compound, symmetry, system, theory, remark, result, experiment
Ti3HfC2, Pm, -, PBEsol, -, atomic volume 13.7 Å³ per atom, -
Rb2SeBr4, I4/mmm, +2% biaxial strain in the (110) plane, BLYP, -, lowest optical phonon frequency at Γ (imaginary shown as negative) 28.13 cm^-1; average electronic part of the relative permittivity 2.960; long-wavelength index of refraction (isotropic average) 1.720, -
CuAu4, I4/mmm, -, optB88-vdW, -, density of electronic states g(E) within roughly 0.2 eV on either side of the Fermi level 0.293 states/eV per atom, -
Zn2Mg2S3Te, Amm2, -1.2% uniaxial strain along [010], r²SCAN, -, lattice constant a 4.015 angstrom; lattice constant b 8.025 angstrom; lattice constant c 11.56 angstrom; ρ_calc 3.593 g cm⁻³; ⟨dNN⟩ 2.421 angstrom; minimum first-shell distance around Zn 2.366 angstrom, -
AlSc3N4, I4/mmm, -, r2SCAN+SOC, -, calculated band-gap energy 0.75 eV, -
Al3Lu4N7, R3m, -, r²SCAN, -, lowest optical phonon frequency at Γ (imaginary shown as negative) 54.07 cm^-1, -
LiRuF6, P312, "+2.4% biaxial strain in the (0001) plane, other dimensions held", r²SCAN, without LO-TO splitting, highest phonon wavenumber at q = 0 (without LO–TO splitting) 648 cm^-1, -
In3Pd2Cu, P4/mmm, -, HSE06, -, formation energy per atom -0.48 eV per atom, -
Zr4Ta4Se3S, I4mm, on the lattice of Ti4Ta4Se3S, r2SCAN+D3(BJ), -, density of electronic states g(E) within roughly 0.4 eV on either side of the Fermi level 0.457 states/eV per atom, -
In3AlP2Sb2, Cm, -, WC, doubtful: the gap is so narrow that the bands may be crossed or inverted, calculated smallest direct gap 0.097 eV, -
Ga2Se5, I4/m, -, PBEsol, -, hole effective mass (harmonic mean over directions) 0.536 m_0; Hill-averaged shear modulus GH 23.67 GPa; VRH-averaged elastic modulus E 54.65 GPa; elastic constant C11 58.36 GPa; elastic constant C12 -5.37 GPa, -
ZrAg3NaSe4, P-43m, -, PBEsol, -, atomic volume 26.9 Å³ per atom, -
GaAlW2S8, Cm, -, HSE12s, -, calculated band-gap energy 0.54 eV, -
AgCsTe, P4/nmm, -, PBEsol, -, formation energy per atom -0.60 eV per atom, -
GaAgTe2, I-42d, -, HISS, -, calculated smallest direct gap 1.637 eV, "band gap = 1.32 eV (chalcopyrite, 300 K)"
Ba2CaO3, Immm, -, HSE06, -, atomic volume 18.6 Å³ per atom, -
YAgSSe, Cmm2, "+2.25% uniaxial strain along [010], other dimensions held", r²SCAN, -, lowest optical phonon frequency at Γ (imaginary shown as negative) 32.20 cm^-1; average electronic part of the relative permittivity 7.384; long-wavelength index of refraction (isotropic average) 2.717, -
GaSe, C2/m, on the lattice of GaTe, HSE06+D3(BJ), without LO-TO splitting, highest phonon wavenumber at q = 0 (without LO–TO splitting) 301 cm^-1, "unstrained GaSe (ε, P-6m2): highest zone-centre phonon = 308 cm⁻¹ (298 K, A1' mode, Raman)"
Sn8AgCu, C222, -, r²SCAN, -, B0 56 GPa, -
Ti10PbSi, C2/m, -, SevenNet-0 (machine-learned potential), doubtful: it relaxed to a cell whose proportions differ from the given one's by over 8%, formation energy per atom -0.21 eV per atom, -
AlMgCu6, Fm-3m, -, r²SCAN, -, ρ_calc 7.213 g cm⁻³; ⟨dNN⟩ 2.601 angstrom; lattice constant a 7.358 angstrom; average of the 12 shortest interatomic distances from the Cu site 2.601 angstrom, -
ScCuS2, R-3m, -, TASK, -, calculated smallest direct gap 2.505 eV, ScCuS2 (P3m1): smallest direct gap = 2.3 eV (optical absorption)
In2S2BrI, Pmm2, -, r2SCAN+D3(BJ), -, lowest optical phonon frequency at Γ (imaginary shown as negative) 50.85 cm^-1, -
AgMgRhH6, F-43m, on the lattice of NaMgRhH6, WC, -, calculated smallest direct gap 3.243 eV, -